First-principles data

* CoSi2 (space group I4/mcm): DFT-LDA (remark: doubtful: it includes the strain energy of another functional's geometry) formation energy -0.5 eV/atom [lab value: CoSi2 (Fm-3m): formation enthalpy = -98.7 kJ/mol (powder, 298 K, Knudsen effusion mass spectrometry)]
* orthorhombic ordered AlP0.5As0.25Sb0.25 (space group Amm2, No. 38), +1.5% equibiaxial strain in (001): DFT (r2SCAN) energy relative to the unstrained cell 3.766 meV/atom, mean in-plane stress, positive in tension 1.714 GPa
* tetragonal KAlGeO4 (space group I-4, No. 82), with the lattice vectors of KAlSiO4: DFT-LDA theoretical smallest direct gap 4.266 eV
* tetragonal Zr2NbC2N (space group I4/mmm, No. 139): HISS density of states within about 0.2 eV of the Fermi level 0.222 states/eV per atom
* trigonal ordered Hf0.5Zr0.5SeTe (space group P-3m1, No. 164), -0.5% equibiaxial strain in (0001): HSE12 theoretical band gap 0.0 eV
* monoclinic LiSO3F (space group C2/m, No. 12), +1.5% equibiaxial strain in (001): r2SCAN+D3(BJ) volume 13 Å³/atom [lab value: unstrained LiSO3F (C2/m): volume = 13.50 Å³/atom (diffraction)]
* V2CuC (space group R-3m), on the lattice of V2RhC: DFT (PBEsol) resistivity from phonons at 300 K (in the basal plane) 25.76 μΩ cm, resistivity from phonons at 300 K (along c) 29.61 μΩ cm, electron-phonon coupling constant λ 0.421, electrons' mean free path at 300 K 3.962 nm
* trigonal InGa5P5Sb (space group P3m1, No. 156), +2.4% equibiaxial strain in (0001): SevenNet-0 (machine-learned potential) lowest optical phonon at the zone centre (negative if imaginary) 29.02 cm⁻¹
* cubic RuCuTi2 (space group Fm-3m, No. 225): hybrid DFT (HSE06) formation energy -0.4 eV/atom
* BeHgZn2S4 (space group R3m), -1.5% uniaxial strain along [1-100]: r2SCAN+D3(BJ)+SOC theoretical smallest direct gap 1.366 eV
* NaLuS2 (space group R-3m): hybrid DFT (HSE06) theoretical band gap 3.3 eV
* tetragonal CoNiCu4 (space group P4/mmm, No. 123): EAM (force field) (remark: without LO-TO splitting) highest zone-center phonon 293 cm-1
* TaRhCoZn (space group I-4m2): DFT (PBEsol) (remark: without LO-TO splitting) highest zone-center phonon 229 cm-1
* rhombohedral ordered Si0.25Ge0.75 (space group R3m, No. 160), -3% equibiaxial strain in (0001): Tersoff (force field) energy relative to the unstrained cell 25.02 meV/atom, mean in-plane stress, positive in tension -6.334 GPa
* orthorhombic CsMgAgS2 (space group Cmme, No. 67), +3% equibiaxial strain in (010): hybrid DFT (HSE06) (remark: without LO-TO splitting) highest zone-center phonon 366 cm-1
* cubic CaMgZnAl (space group F-43m, No. 216), 4.5 GPa: DFT (r2SCAN) volume 19 Å³/atom
* tetragonal AgMn2GaTe4 (space group I-42m, No. 121): DFT (PBEsol) lowest optical phonon at the zone centre (negative if imaginary) 34.56 cm⁻¹
* SrPt2B2C (space group I4/mmm): DFT-LDA formation energy -0.5 eV/atom
* Ba2Bi2O2Te3 (space group C2/m): r2SCAN+D3(BJ) (remark: doubtful) electron effective mass 0.28 m_e
* Ni4Mn3Cu (space group Fmm2): DFT (r2SCAN) density of states within about 0.4 eV of the Fermi level 0.566 states/eV per atom, spin polarisation near the Fermi level -41.00 %, highest zone-centre vibration of the computed cell 329.8 cm⁻¹, largest spin moment on one atom 3.754 μB
* hexagonal AgCuAl2O4 (space group P-6m2, No. 187), -1.2% equibiaxial strain in (0001): DFT (r2SCAN) theoretical band gap 1.2 eV
* MgLuNS (space group P4/mmm): DFT (PBEsol) (remark: without LO-TO splitting) highest zone-center phonon 415 cm-1
* orthorhombic MnAlSi (space group Pnma, No. 62): DFT (PBEsol) (remark: without LO-TO splitting) highest zone-center phonon 510 cm-1
* rhombohedral Cu3Al (space group R-3m, No. 166): hybrid DFT (HSE06) (remark: doubtful) density of states within about 0.2 eV of the Fermi level 0.176 states/eV per atom, mean Fermi velocity 10.91 10⁵ m/s